DFT results

We ran r2SCAN+D3(BJ) on a sheet of ThTe2I2 [C2/m] (1 layer) and found that its theoretical bandgap energy is 1.8 eV.
We ran DFT (PBEsol) on rhombohedral MgSe₂Zn [#160] and found that its cell volume per atom is 24 Å³/atom.
When aluminum replacing zinc in CsCl-type LaZn [#221] (1 in 16) is calculated with DFT (r2SCAN) (remark: doubtful: it includes the strain energy of another functional's geometry), the substitution energy E_sub is -0.1 eV.
We ran DFT (LDA) on monoclinic Al₂AsGa₂InSb₄ [#8] and found that its cell volume per atom is 28 Å³/atom.
We ran DFT (PBEsol) on the (100) surface of HfZrCu [I4mm] (9.5 Å film) and found that its surface energy is 2.2 J m⁻².
We ran DFT (PBE) on indium replacing bismuth in rhombohedral Au₄BiSn [#146] (1 in 4) and found that its electronic density of states near the Fermi level (within about 0.4 eV) is 0.346 states/eV per atom.
We ran AM05 on rhombohedral GaInMgO₄ [#160] and found that its theoretical widest band gap in the vicinity of the Fermi level is 1.881 eV and its theoretical electronic gap between occupied and empty levels is 1.881 eV.
As measured, bulk GeO2 (rutile, P42/mnm) has a band gap of 4.68 eV (10 K, optical absorption). We ran HSE06@PBE on the (001) surface of alpha-PbO2-type GeO2 [Pbcn] (4.8 Å film) and found that its theoretical smallest direct gap is 5.298 eV.